DFT results

formula	symmetry	system	method	remark	result	measured
Be2InPN4 (102)	I-42m, tetragonal	-	r2SCAN+rVV10	-	ionization energy 5.5 eV	-
LiCa7Cu8O16	Cm, monoclinic	-	HSE06	-	ρ 4.67 g/cm^3; decomposition energy (negative if stable) 65 meV per atom	-
ordered Mg0.8Zn0.2O	I4/mmm, tetragonal	-	HSE06	-	theoretical band gap Eg 4.7 eV	-
CaBi2O6	Pnma, orthorhombic	-	r²SCAN	-	shear elastic modulus 57 GPa; modulus of elasticity 146 GPa	-
CsTaW3Se2S6	P63/mmc, hexagonal	-	r2SCAN+rVV10	-	ρ 6.19 g/cm^3; decomposition energy (negative if stable) -24 meV per atom; cohesive energy Ec 5.53 eV per atom	-
Ta3W13SnSb	I4mm, tetragonal	-	r²SCAN	-	surface energy weighted by Wulff facet area fractions 0.85 J m⁻²; proportion of the equilibrium particle surface occupied by the dominant facet type 79 %; flatness of the crystal's equilibrium form 7.08; elongation of the Wulff polyhedron 1; Wulff shape sphericity Ψ 0.52; formation energy of a 5-nanometer particle 0.220 eV per atom	-
Hf3Re2In	P4/mmm, tetragonal	-	r²SCAN	-	shear elastic modulus 81 GPa; modulus of elasticity 208 GPa	-
Rh3Bi4 (31-1)	C2/m, monoclinic	-	r²SCAN	-	surface formation energy 0.6 J m⁻²	-
CsYTe4	P4/nbm, tetragonal	-	r2SCAN+rVV10	-	enthalpy of formation -1.1 eV per atom	-
Er6PtCl10	P-1, triclinic	-	r2SCAN+rVV10	-	enthalpy of formation -2.3 eV per atom	-
scheelite TmVO4	-	-	r²SCAN	-	volume 11 Å³/atom	TmVO4 (I41/amd): volume 12.66 Å³/atom (diffraction)
Mg15V2O18	P-31m	-	HSE06	-	ρ 3.77 g/cm^3; decomposition energy (negative if stable) 24 meV per atom	-
Cd2Au2O7	Fd-3m	-	r²SCAN	-	ρ 9.06 g/cm^3; decomposition energy (negative if stable) 141 meV per atom; cohesive energy Ec 3.09 eV per atom	-
Zn2CrO4	P4122, tetragonal	-	r²SCAN	-	shear elastic modulus 68 GPa; modulus of elasticity 181 GPa	-
Cs2Ir5O10	Amm2, orthorhombic	-	r²SCAN	-	ρ 7.79 g/cm^3; decomposition energy (negative if stable) 99 meV per atom; cohesive energy Ec 4.79 eV per atom; N(EF) 0.43 per eV per atom	-
Co3Sn7	Im-3m	interstitial H	r²SCAN	-	Δμ_tot of the cell upon incorporation of a single H atom 1.06 μB	-
IrTa7Nb7ReO40	Cm	-	r2SCANh	-	theoretical band gap Eg 1.6 eV	-
KMnS2	I-42d, tetragonal	-	r²SCAN	-	ρ 2.75 g/cm^3; decomposition energy (negative if stable) 77 meV per atom; cohesive energy Ec 3.60 eV per atom	-
HfTaNb4Ge6Sb5Te	P4mm, tetragonal	-	r²SCAN	-	ρ 9.01 g/cm^3; cohesive energy Ec 4.73 eV per atom; N(EF) 0.277 per eV per atom	-
Mn2CoNi	Fm-3m, cubic	-	r²SCAN	-	ρ 7.89 g/cm^3; decomposition energy (negative if stable) 10 meV per atom; cohesive energy Ec 4.21 eV per atom; N(EF) 0.42 per eV per atom	-
IrB	Cmcm, orthorhombic	-	PBEsol	-	bulk elastic modulus 170 GPa	-
SrZnO2 (012)	Pnma, orthorhombic	-	r2SCAN+rVV10	-	surface formation energy 1.3 J m⁻²	-
Ti2RuOs	Fm-3m, cubic	-	r²SCAN	-	volume 15 Å³/atom	-
Co3IrGe3Sb6Se3	R-3, rhombohedral	-	r2SCAN+rVV10	-	net spin moment 0.0 μ_B/atom	-
Ti5MoSb3	P63/mcm, hexagonal	-	r²SCAN	the magnetic order is undecided	maximum on-site magnetic moment 0.10 μB; magnetic polarization J 0.02 T; magnitude of the spin polarisation P at the Fermi energy 25 %; min(E_non-FM) − EFM 0.0 meV per magnetic atom	-
KSr2Si2PN6	P21/c, monoclinic	-	PBEsol	-	enthalpy of formation -1.1 eV per atom	-
Ga3Mo4Te11	P321	-	r2SCAN+rVV10	-	volume 28 Å³/atom	-
LiCaMgPd13Si2	P4mm, tetragonal	-	r²SCAN	the magnetic order is undecided	maximum on-site magnetic moment 0.13 μB; magnetic polarization J 0.00 T; magnitude of the spin polarisation P at the Fermi energy 0.00 %; min(E_non-FM) − EFM -1 meV per magnetic atom	-
CeNi3	Pmma, orthorhombic	-	r2SCAN+rVV10	-	net spin moment 0.0 μ_B/atom	-
Zr3H5	C2/m, monoclinic	-	r²SCAN	-	net spin moment 0.0 μ_B/atom	-
Ni7Ge3	Cmmm	(010) surface	r²SCAN	on (010), next to Ni	activation barrier Ea for dissociative adsorption of H2O(g) calculated with the r2SCAN functional 0.75 eV; DFT-r2SCAN reaction barrier for H2O dissociation from the adsorbed molecular precursor 1.24 eV; TS energy for H2O bond scission calculated with the r2SCAN meta-GGA 0.75 eV	-
CsSc3HfGeN3	Cmcm, orthorhombic	-	PBEsol	-	enthalpy of formation -1.4 eV per atom	-